Simulation summary

Compound	Space group	System	measured	Theory	Remark	Result
V2SiC	P4/mmm	-	-	LDA	-	electronic density of states near the Fermi level (within about 0.2 eV) 0.761 states/eV per atom; average Fermi velocity 3.521 10⁵ m/s
NbGaO$_4$	C2/m	-	-	PBE	-	calculated bandgap 3.6 eV
Ta$_2$HfC$_3$	C2/m	-	-	optB88-vdW	doubtful: it includes the strain energy of another functional's geometry	total-energy difference E − E(ordered P2/m) -8.426 meV/atom
TaCsS$_3$	P6$_3$mc	-	-	PBE	doubtful: it includes the strain energy of another functional's geometry	E$_f$ -1.4 eV per atom
AlIn$_2$PAs$_2$	P3m1	-	-	WC	-	calculated bandgap 0.4 eV
W$_2$InNaO$_8$	P2/c	ordered P2/c structure with 0% unlike-atom pairs	W2InNaO8 (P2/c): volume 12.27 Å³/atom (diffraction)	PBEsol	-	volume 12 Å³/atom
Ta2MoWSi8	C222	-	-	PBE	-	volume 14 Å³/atom
CrSbS$_3$	-	freestanding sheet	-	PBEsol	-	magnetic moment 0.6 μB/atom
NbN	Fm-3m	-	volume 10.50 Å³/atom (diffraction)	r2SCAN	-	volume 11 Å³/atom
Y2InGaO6	P-6m2	+2% biaxial strain in the (0001) plane	-	PBE0@PBE	-	calculated lowest direct band-gap energy E$_{dir}$ 4.974 eV
Nb$_5$O$_{12}$	C2	+1.6% biaxial (100) strain at constant perpendicular cell length	-	PBE	-	ΔE vs. the undeformed cell 3.352 meV/atom; mean in-plane stress (negative in compression) 1.882 GPa
Mo5Se6Te4	P3m1	-	-	r2SCAN	doubtful: it includes the strain energy of another functional's geometry	E$_f$ -0.3 eV per atom
ordered Cd$_{0.5}$Zn$_{0.5}$Te	R3m	sheared by +2.4% between the [1$\bar{1}$00] and [0001] axes	-	PBEsol	-	average nearest-neighbor distance ⟨d$_{NN}$⟩ 2.678 Å; d$_{min}$(Te–first shell) 2.630 Å; first-shell Te bond distance (max.) 2.800 Å
CaIn2	Fd-3m	-	-	SCAN	-	volume 26 Å³/atom
ZnO	P4$_2$/mnm	(001) in-plane biaxial strain of +2%	unstrained ZnO (P63mc): volume 11.80 Å³/atom (diffraction)	r2SCAN	-	volume 13 Å³/atom
Ga4P3As	Cm	-	-	SCAN	doubtful: it includes the strain energy of another functional's geometry	E$_f$ -0.4 eV per atom
zinc-blende VN	-	-	VN (Fm-3m): volume 8.82 Å³/atom (293 K, diffraction)	LDA	doubtful	volume 10 Å³/atom
RbCdCoF6	Imma	-	-	r2SCAN	-	magnetic moment 0.0 μB/atom
KF	Fm-3m	-2% uniaxial strain along [001]	unstrained KF (Fm-3m): volume 19.11 Å³/atom (diffraction)	revPBE+D3(BJ)	-	volume 19 Å³/atom
MoTaSSe$_3$	P3m1	-	-	PBE	-	electronic density of states near the Fermi level (within about 0.2 eV) 0.435 states/eV per atom
wurtzite GaN	P6$_3$mc	in the AlN lattice	unstrained GaN (P63mc): highest zone-centre phonon 692 cm⁻¹ (300 K, inelastic x-ray scattering)	PBE	without LO-TO splitting	highest-frequency Γ mode without LO–TO splitting 749 1/cm
ordered In$_{1.5}$Ga$_{0.5}$O$_3$	R3	-	-	PBE	-	volume 12 Å³/atom
HfN	P6$_3$/mmc	uniaxial strain ∥ [0001]: +3.6%	unstrained HfN (Fm-3m): volume 11.53 Å³/atom (diffraction)	MACE-MPA-0 (machine-learned potential)	-	volume 12 Å³/atom
RuWC	R3m	-	-	PET-MAD-S 1.6 (machine-learned potential)	without LO-TO splitting	highest-frequency Γ mode without LO–TO splitting 560 1/cm